| Compound | Space group | Case | measured | Functional | Result |
|---|---|---|---|---|---|
| Sc3AlO6 | R-3 | - | - | Boltzmann equation in r2SCAN | relative coherence contribution to the lattice thermal conductivity at 300 K (BTE, r2SCAN) 4.50 %; highest-to-lowest directional ratio of lattice thermal conductivity κl at 300 K obtained by solving the BTE with r2SCAN force constants 1.13; smallest principal value of the lattice thermal conductivity tensor at 300 K from the Boltzmann transport equation with r²SCAN 16.09 W m⁻¹ K⁻¹; r2SCAN BTE mode-averaged phonon linewidth normalized by frequency at 300 K 1.11 %; BTE-calculated mean phonon thermal conductivity κph at 300 K using the r²SCAN functional 17.51 W m⁻¹ K⁻¹; r²SCAN κl,avg at T = 300 K and grain size d = 20 nm 6.03 W m⁻¹ K⁻¹ |
| orthorhombic SnPtCa | Pnma | - | - | r2SCAN | volume 22 Å3/atom |
| hexagonal SnKAs | P6₃mc | - | - | Boltzmann equation in r2SCAN+rVV10 | relative coherence contribution to the lattice thermal conductivity at 300 K (BTE, r2SCAN) 2.04 %; highest-to-lowest directional ratio of lattice thermal conductivity κl at 300 K obtained by solving the BTE with r2SCAN force constants 1.85; smallest principal value of the lattice thermal conductivity tensor at 300 K from the Boltzmann transport equation with r²SCAN 2.19 W m⁻¹ K⁻¹; r2SCAN BTE mode-averaged phonon linewidth normalized by frequency at 300 K 1.50 %; isotropically averaged lattice contribution to the thermal conductivity at 300 K (vdW-corrected r2SCAN) 3.4 W m⁻¹ K⁻¹ |
| rhombohedral MnSnB₂O₆ | R3̄ | - | - | r2SCAN | G 72 GPa; Young's modulus E 188 GPa |
| ZnInAsTe | R3m | - | - | r2SCANh | volume 28 Å3/atom |
| rhombohedral Ga₂Zr₅C₃ | R3̄m | - | - | r2SCAN | calculated density 6.46 g/cm^3; E_compound − E_competing phases 16 meV/atom; cohesive energy 6.58 eV per atom; density of states at the Fermi level 0.26 per eV per atom |
| KLiBaZnF6 | F-43m | - | - | r2SCAN | volume 13 Å3/atom |
| (111)-oriented orthorhombic Ga₂CuLa surface | Cmmm | - | - | r2SCAN | electron work function 3.6 eV |
| Co4Ga3Ge | R3 | - | - | r2SCAN+DMFT at 600 K with a fixed double counting | DMFT-calculated visible light transmission (VLT) through a 10 nm metal layer 26 %; calculated paramagnetic-state gap in the dynamical mean-field theory calculation of optical properties 0.0 eV; optical spectral weight ratio SW_DMFT/SW_band (0.5 eV cutoff) 85 %; α(5000 nm) from DMFT 22.8 per μm; R(5000 nm) from DMFT 81 %; DMFT solar absorptance of a flat surface 48.4 % |
| cubic Ti₄As₃ | I4̄3d | - | - | r2SCAN+rVV10 | transport spin polarisation Pt (negative for minority spin) 0.00 %; root-mean-square Fermi speed ⟨v_F²⟩^(1/2) 2.22 10⁵ m/s; lowest plasma frequency ωp along any direction 2.55 eV; ρλ product 18.1 10⁻¹⁶ Ω m²; resistivity times electron mean free path along the axis where the product is smallest 18.1 10⁻¹⁶ Ω m²; resistivity–mean free path product along the least favorable axis 18.1 10⁻¹⁶ Ω m² |
| orthorhombic Sc₂Se₂S | Fddd | temperature: 600, bands: hse06, carriers: electrons, doping: 19 | - | r2SCAN's bands fitted to HSE06's (with spin-orbit coupling) | Eg of the adopted band structure in HSE06 with spin-orbit interaction 1.43 eV |
| (213̄0)-oriented hexagonal Ta₂CaN₃ surface | P6₃/mcm | - | - | r2SCAN | electron work function 2.9 eV |
| tetragonal Al₃La₄O₁₀ | I4/mmm | - | - | r2SCAN | net spin moment 0.0 μB/atom |
| (0001)-oriented rhombohedral HgRh₄Y₃ surface | R3̄m | - | - | r2SCAN | electron work function 4.2 eV |
| (100)-oriented cubic Zn₃Fe₁₃ surface | Pm3̄m | - | - | r2SCAN | γ_surf 2.0 J m⁻² |
| calcite-type FeBO₃ | - | - | - | HSE06 | calculated bandgap energy 3.7 eV |
| (111)-oriented cubic Bi₂K surface | Fd3̄m | - | - | r2SCAN+rVV10 | electron work function 2.7 eV |
| cubic double perovskite TaCrSr₂O₆ | - | - | - | r2SCAN | volume 12 Å3/atom |
| rhombohedral SrGeB₂O₆ | R3̄ | - | - | r2SCAN with the gap of HSE06, with independent particles | max. principal optical refractive index extrapolated to zero photon energy 1.73; Wemple–DiDomenico oscillator energy 12.7 eV |
| Na3HgBi | P21/m | (010) surface | - | r2SCAN+rVV10 | γ_surf 0.5 J m⁻² |
| YTa3O9 | P21/m | - | - | DD-r2SCANH with spin-orbit coupling | Eg^dir − Eg (DD-r2SCANH) 0.14 eV |
| (101̄3)-oriented hexagonal ZnCaSi surface | P6₃/mmc | - | - | r2SCAN | γ_surf 1.1 J m⁻² |
| V2Te2O9 | Fdd2 | - | optical gap 2.0 eV (roughly, from the cutoff near 620 nm, at an unstated temperature, by optical transmission, on a single crystal) | HSE06 | calculated minimum direct energy gap 3.75 eV; calculated density 4.67 g/cm^3; E_compound − E_competing phases 20 meV/atom |
| InAlSb2 | P-4m2 | - | - | HSEsol, of the electrons alone, at long wavelengths | n_max − n_min 0.001; real part of the refractive index 3.380 |